DFT results

crystal  space group  system  theory  remark  cell volume per atom [Å3/atom]  measured
27H-SiC  P3m1  +0.5% uniaxial strain along [11-20]  HSE06  -  10.3  unstrained SiC (24-layer polytype, R3m): volume 10.37 Å³/atom (diffraction)
C$_{20}$H$_{16}$Cl$_4$Cu$_4$N$_4$  P$\bar{1}$  -  HSE06+D3(BJ)  -  11.3  volume 11.92 Å³/atom (293 K, diffraction)
TlSbTe$_2$  R$\bar{3}$m  -  mBEEF  -  33.7  volume 32.93 Å³/atom (diffraction)
Ba$_2$FeTaO$_6$  P4/mmm  biaxial ε$_∥$ = -0.8%, (001) plane  PET-OMat-S (machine-learned potential)  not the ground state  13.8  -
Nb$_2$CN  P$\bar{3}$m1  biaxial ε$_∥$ = +0.75%, (10$\bar{1}$0) plane  PET-OMat-S (machine-learned potential)  -  11.2  -
Sr$_2$LaFe$_3$O$_9$  P$\bar{3}$m1  -  PBEsol  -  11.0  -
KYNiCl6  P312  -  r2SCAN  -  28.4  -
ordered SnSe$_{0.25}$S$_{0.75}$  Cm  40% unlike-species pairs, Cm ordering  rev-vdW-DF2  -  24.9  -